Calculated properties

Task: estimate the DFT (r2SCAN) result for the Fe₇Mn₆(011̄2) surface (R3̄m, no. 166).
Answer: E_surf 2.05 J/m²

Task: estimate the phonons alone in PBEsol, with the spins held in order, at 300 K result for Ga₅MnV (Cmmm, no. 65).
Answer: resistivity due to electron-phonon scattering at 300 K 52.72 μΩ cm and phonon-limited electron MFP at 300 K 5.9 nm

Q: What does Boltzmann equation in r²SCAN+rVV10 give for ordered Cd₀.₅Zn₀.₅Te (P4̄m2, no. 115)?
A: The proportion of κL due to wave-like phonon tunnelling at 300 K (Boltzmann equation, r2SCAN) is 1.00 %, the κL anisotropy (max/min) at 300 K from the r²SCAN phonon BTE is 1.16, the smallest eigenvalue of the κL tensor at 300 K (r2SCAN-BTE) is 5.11 W/(m·K), the average frequency-normalised phonon linewidth at 300 K (Boltzmann transport, r2SCAN) is 1.50 % and the mean phonon thermal conductivity κph at 300 K calculated using r2SCAN with van der Waals corrections is 5.66 W/(m·K).
When Cd0.5Zn0.5Te (alloy, F-43m) is measured, the thermal conductivity is 2.473 W/(m K) (295 K, photopyroelectric diffusivity and effusivity).

Q: What does r²SCAN+rVV10 give for Ta₄Y₁₀O₂₅ (Pm, no. 6)?
A: The formation energy per atom is -3.70 eV atom⁻¹.

Q: What does r²SCAN+rVV10 give for the Sn₂Te₂Se(0001) surface (R3̄m, no. 166)?
A: The E_surf is 0.18 J/m².

Q: What does r²SCAN+rVV10 give for In2GeS (I-42d)?
A: The κph,a (300 K, r2SCAN BTE) is 8.57 W/(m·K), the lattice thermal conductivity along the b axis at 300 K (BTE, r2SCAN) is 8.57 W/(m·K), the lattice thermal conductivity κL in the c direction at 300 K from the phonon BTE with the r2SCAN functional is 8.00 W/(m·K), the κ-weighted median phonon MFP (r2SCAN, BTE, 300 K) is 116.2 nm, the r2SCAN-BTE orientationally averaged lattice thermal conductivity at 300 K in the isotopically pure limit is 8.49 W/(m·K) and the relative weight of four-phonon processes in the scattering of heat-conducting phonons at 300 K (r2SCAN Boltzmann transport) is 23.3 %.

Task: estimate the DFT (r2SCAN) result for the (012) surface of TiW3 (Immm).
Answer: E_surf 3.51 J/m²

Q: What does r²SCAN+rVV10 give for the Pb₃La₇O₂(010) surface (Cmmm, no. 65)?
A: The workfunction is 2.87 eV.

Q: What does DFT (r2SCAN) give for Sn₂Zr (Fddd, no. 70)?
A: The width of the hyperbolic energy window is 0.00 eV, the chroma C* is 2, the CIELAB L* is 78, the a* is 1, the b* is -2 and the smallest principal value of ħω_p is 4.55 eV.

Q: What does BSE on r²SCAN give for Ba5Bi2O2 (C2/m) (element: O)?
A: The BSE depth of the lowest-energy O K-edge XAS peak below the CBM is -1.7 eV and the O K-edge XLD is 0.88 Mb.

Task: estimate the DFT (r2SCAN) result for Sn₂AlNb₅ (I4/mcm, no. 140).
Answer: shear modulus 82 GPa and Young modulus 211 GPa

Q: What does r²SCAN+rVV10 give for the In₂AuCa(170) surface (Cmcm, no. 63)?
A: The E_surf is 0.97 J/m².